Within PBE, Tl2CO in #156 is found to have an energy of formation of 0.62 eV per atom. Hf3SnS8 in P-3m1 was studied in rVV10, where its energy of formation equals -1.40 eV per atom. Within PBEsol, TiSiC2 in #156 is found to have an energy of formation of -0.14 eV per atom. Fe8Co7Pt in #123 was studied in r²SCAN (remark: doubtful: it includes the strain energy of another functional's geometry), where its energy of formation equals -0.22 eV per atom. Within PET-OMat-S (machine-learned potential), Ag2Mn2AsSb in P4mm is found to have an energy of formation of 0.14 eV per atom. LiNa2CuSe2 in #187 was studied in PBEsol, where its energy of formation equals -0.84 eV per atom. α-cristobalite SiO2 was studied in AM05, where its energy of formation equals -2.73 eV per atom. When it is measured, the formation enthalpy is -908.35 kJ/mol (low cristobalite, 298.15 K). Within PBE, InB3N4 in #44 (remark: doubtful: it includes the strain energy of another functional's geometry) is found to have an energy of formation of -0.21 eV per atom. SbScAl2O6 in #146 was studied in revPBE (remark: doubtful: it includes the strain energy of another functional's geometry), where its energy of formation equals -2.42 eV per atom. Within PBEsol, LiGaSiO4 in #12 is found to have an energy of formation of -2.36 eV per atom. Within r²SCAN, Pb2ZrRuO6 in #25 (remark: doubtful: it includes the strain energy of another functional's geometry) is found to have an energy of formation of -1.94 eV per atom. RbCo2Ta3O10 in #123 was studied in PBE+U, where its energy of formation equals -2.50 eV per atom. NbW3S8 in P-6m2 was studied in PBE+D3(BJ), where its energy of formation equals -0.99 eV per atom. Within PBE, SbB2N3 in #36 (remark: doubtful: it includes the strain energy of another functional's geometry) is found to have an energy of formation of -0.51 eV per atom. ordered PbS0.6Te0.4 in #139 was studied in SevenNet-0 (machine-learned potential), where its energy of formation equals -0.47 eV per atom. A 2D sheet of TiPtS3Se was studied in r²SCAN (remark: doubtful: it includes the strain energy of another functional's geometry), where its energy of formation equals -0.90 eV per atom. YScInN3 in #156 was studied in optB88-vdW, where its energy of formation equals -1.31 eV per atom. Within PBE, Cr4V2Si5 in #72 is found to have an energy of formation of -0.41 eV per atom. InNbS4 in P-6m2 was studied in PBE+D3(BJ), where its energy of formation equals -0.61 eV per atom. HgZn3S2Se2 in #25 was studied in PET-MAD-S 1.6+D3(BJ) (machine-learned potential), where its energy of formation equals -0.76 eV per atom. Within PBE, Co2NiSi3 in P-3m1 is found to have an energy of formation of -0.38 eV per atom. ScB3N4 in P-6m2 was studied in rev-vdW-DF2, where its energy of formation equals 0.11 eV per atom. Ag5Bi3Sb4 in Pmm2 was studied in r²SCAN (remark: doubtful: it includes the strain energy of another functional's geometry), where its energy of formation equals 0.18 eV per atom. Na2Mn3TaO8 in #166 was studied in PBEsol (remark: not the ground state), where its energy of formation equals -1.94 eV per atom. Within PW91, Mn2CoAuP2 in #31 (remark: doubtful: it includes the strain energy of another functional's geometry) is found to have an energy of formation of -0.08 eV per atom. Within PBE, AlGaNP in Pc is found to have an energy of formation of -0.43 eV per atom. Within PBEsol, SrBaTi2O6 in #25 is found to have an energy of formation of -3.25 eV per atom. Within PBEsol, Hf3NbN4 in #221 is found to have an energy of formation of -1.71 eV per atom. MgY2NiAu in #65 was studied in PBEsol, where its energy of formation equals -0.58 eV per atom. PtCoSi4 in R-3m was studied in PET-OMat-S (machine-learned potential), where its energy of formation equals -0.46 eV per atom. Within PBE, KNbO3 in #12 is found to have an energy of formation of -2.49 eV per atom. Experiment gives KNbO3 (orthorhombic perovskite, Amm2) a formation enthalpy of -1336 kJ/mol (powder, 298 K, oxide melt solution calorimetry with thermochemical cycle). Within LDA, HfZrSi2O8 in #119 (remark: doubtful: it includes the strain energy of another functional's geometry) is found to have an energy of formation of -3.65 eV per atom.